We ran SevenNet-l3i5 (machine-learned potential) on SrYZn2Ga2 (P-3m1, #164) (remark: without LO-TO splitting) and found that its highest zone-center phonon frequency is 182 cm-1.
When Li2CdMg (F-43m, #216) is calculated with PET-OMAD-S (machine-learned potential) (remark: without LO-TO splitting), the highest zone-center phonon frequency is 333 cm-1.
When rutile-type nickel difluoride is calculated with PBEsol (remark: without LO-TO splitting), the highest zone-center phonon frequency is 495 cm-1.
When C3H5N5 (P21/c, #14) (at 4 gigapascals) is calculated with PET-OMat-S+D3(BJ) (machine-learned potential) (remark: without LO-TO splitting), the highest zone-center phonon frequency is 3117 cm-1.
When LiAl2B6 (P6/mmm, #191) is calculated with PET-OMAD-S (machine-learned potential) (remark: without LO-TO splitting), the highest zone-center phonon frequency is 912 cm-1.
When RbHg2InTe4 (I222, #23) is calculated with PBEsol (remark: without LO-TO splitting), the highest zone-center phonon frequency is 190 cm-1.
We ran MACE-MPA-0 (machine-learned potential) on Li2HgSiS3Se (Cm, #8) (remark: without LO-TO splitting) and found that its highest zone-center phonon frequency is 485 cm-1.
When Ir4NiCu5 (P3m1, #156) is calculated with MACE-MPA-0 (machine-learned potential) (remark: without LO-TO splitting), the highest zone-center phonon frequency is 238 cm-1.
When Pd3Ni7 (C2/m, #12) is calculated with EAM (force field) (remark: without LO-TO splitting), the highest zone-center phonon frequency is 274 cm-1.
When WZnGa2 (I-4m2) is calculated with BEEF-vdW (remark: without LO-TO splitting), the highest zone-center phonon frequency is 226 cm-1.
When La4WAs2Te (P2/m, #10) is calculated with PET-MAD-S 1.6 (machine-learned potential) (remark: without LO-TO splitting), the highest zone-center phonon frequency is 159 cm-1.
We ran MACE-MPA-0 (machine-learned potential) on Ti4Co (Ibam, #72) (remark: without LO-TO splitting) and found that its highest zone-center phonon frequency is 275 cm-1.
When Ag2CaSiSSe3 (Cm, #8) is calculated with r2SCAN (remark: without LO-TO splitting), the highest zone-center phonon frequency is 488 cm-1.
When Sc2TiSbO6 (R3, #146) is calculated with MACE-MPA-0 (machine-learned potential) (remark: without LO-TO splitting), the highest zone-center phonon frequency is 569 cm-1.
When GeSnSTe (I-4m2, #119) is calculated with PET-OMat-S (machine-learned potential) (remark: without LO-TO splitting), the highest zone-center phonon frequency is 185 cm-1.
We ran rVV10 on C10H16N4O4 (P21/c) (remark: without LO-TO splitting) and found that its highest zone-center phonon frequency is 3108 cm-1.
We ran PET-OMAD-S (machine-learned potential) on SrCd2InGe (I4mm, #107) (remark: without LO-TO splitting) and found that its highest zone-center phonon frequency is 202 cm-1.
We ran SevenNet-0 (machine-learned potential) on SrMnPb (P4/nmm, #129) (remark: not the ground state; without LO-TO splitting) and found that its highest zone-center phonon frequency is 132 cm-1.
We ran HSE06 on TiRuNi2Ge2 (P4mm, #99) (remark: without LO-TO splitting) and found that its highest zone-center phonon frequency is 327 cm-1.
When SrInAgSSe2 (Cmcm, #63) is calculated with SevenNet-0 (machine-learned potential) (remark: without LO-TO splitting), the highest zone-center phonon frequency is 218 cm-1.
When Cs2RuF6 (P-3m1, #164) is calculated with BLYP (remark: without LO-TO splitting), the highest zone-center phonon frequency is 537 cm-1.
Measurements on Rb2TeCl6 (Fm-3m) find a highest zone-centre phonon of 300 cm⁻¹ (powder, Raman). When vacancy-ordered double perovskite rubidium hexachlorotellurate(IV) (Fm-3m, #225) is calculated with PBEsol (remark: without LO-TO splitting), the highest zone-center phonon frequency is 288 cm-1.
When CuZnS2 (P3m1, #156) is calculated with SevenNet-l3i5 (machine-learned potential) (remark: without LO-TO splitting), the highest zone-center phonon frequency is 299 cm-1.
We ran HSE06 on Sc4ZrZn5 (P4/mmm, #123) (remark: without LO-TO splitting) and found that its highest zone-center phonon frequency is 219 cm-1.